DFT-LDA predicts that 1T-LiTiS2 ((11-20) plane strained biaxially by +0.8%) has a density of states N(E) averaged over approximately E_F ± 0.2 eV of 0.478 states/eV per atom, a mean Fermi velocity ⟨v_F⟩ of 3.968 10⁵ m/s, a ΔE vs. the undeformed cell of 0.911 meV atom⁻¹ and an avg. in-plane stress (+ = tension) of 1.316 GPa.

PET-OMat-S (machine-learned potential) predicts that TiAgGa2 in No. 187 has a minimum optical phonon frequency ω_min at the Γ point (imaginary modes negative) of 78.23 cm-1.

PBE+D3 predicts that Ga2BP3 in No. 156 has a ΔE_f of -0.3 eV atom⁻¹.

DFT (PBEsol) gives NaCl-type NaI (under 0.5 GPa) a lattice parameter a of 6.336 Å, a volumetric mass density of 3.915 g/cc, an average nearest-neighbor distance of 3.168 Å, a minimum first-shell distance around Na of 3.168 Å, a largest Na–ligand distance in the first coordination shell of 3.168 Å and a volume strain ε_V of -2.644 %. When NaI (Fm-3m) at ambient pressure is measured, a = 6.47 Å (298 K) and the density is 3.67 g/cm³.

DFT (PBEsol) predicts that TaW2N3 in No. 189 (remark: without LO-TO splitting) has a top zone-centre optical mode of 591 cm-1.

DFT (PBEsol) gives CsCl-type TiRu (+1% biaxial (001) strain at constant perpendicular cell length) a (ρλ)_ab of 15.08 10⁻¹⁶ Ω m², a ρ_0λ along c of 15.02 10⁻¹⁶ Ω m², a ΔE vs. the undeformed cell of 4.922 meV atom⁻¹ and an avg. in-plane stress (+ = tension) of 5.409 GPa.

GFN1-xTB (tight binding) predicts that gray tin (Sn) (-2% [111] uniaxial strain) has a ΔE vs. the undeformed cell of 3.228 meV atom⁻¹ and a uniaxial stress (tension positive) of -1.352 GPa.

r2SCAN meta-GGA predicts that ordered Sc0.5In0.5N in No. 123 (+1.8% shear deformation between [001] and [110]) has a calculated E_g (direct) of 1.269 eV.

DFT (PBEsol) gives alpha-NiS a (ρλ)_ab of 13.90 10⁻¹⁶ Ω m² and a ρ_0λ along c of 6.877 10⁻¹⁶ Ω m².

DFT (PBEsol) predicts that PbHCl in No. 129 (remark: without LO-TO splitting) has a top zone-centre optical mode of 822 cm-1.

PET-OMAD-S (machine-learned potential) predicts that ZnSe in No. 36 has an isotropic shear modulus μ (Hill approximation) of 29.02 GPa, a Hill Young's modulus E_H of 75.66 GPa, a Poisson's ratio (Hill) of 0.303, a longitudinal sound velocity v_l (polycrystalline) of 4.382 km s⁻¹, a v_t (polycrystal) of 2.328 km s⁻¹ and a Debye characteristic temperature from elastic data of 274.8 K. In experiments on ZnSe (F-43m), the shear modulus is 28.9 GPa (polycrystal, ultrasonic pulse-echo overlap), the Young's modulus is 70 GPa, the longitudinal speed of sound is 4.37 km/s, the transverse speed of sound is 2.46 km/s and the Debye temperature is 278.5 K (from elastic constants, ultrasonic elastic constants at low temperature). In experiments on ZnSe (zinc blende, F-43m), the Poisson's ratio is 0.28.

DFT (PBEsol) gives fluorite CdF2 in Fm-3m (+1.6% biaxial strain in the (001) plane) (remark: doubtful) a directionally averaged hole effective mass (harmonic mean) of 2.689 m₀.